Computed values

C in Fd-3m / CHGNet 0.3.0 (machine-learned potential) / shear modulus (Hill average) 245.6 GPa / Young's modulus (Hill average) 586.1 GPa / elastic constant C11 555.1 GPa / elastic constant C12 200.1 GPa / elastic constant C44 305.3 GPa / Poisson's ratio (Hill average) 0.193; vs observed: shear modulus = 535 GPa (diamond), Young's modulus = 1000 GPa (diamond), C11 = 1076 GPa (diamond, single crystal, 293 K, ultrasonic), C12 = 125 GPa (diamond, single crystal, 298 K, adiabatic), C44 = 576 GPa (cubic, single crystal), Poisson's ratio = 0.069 (isotropic average of measured elastic constants)
MoReS2Se2 in R3m / PBE+D3(BJ) / density of states within about 0.2 eV of the Fermi level 0.526 states/eV per atom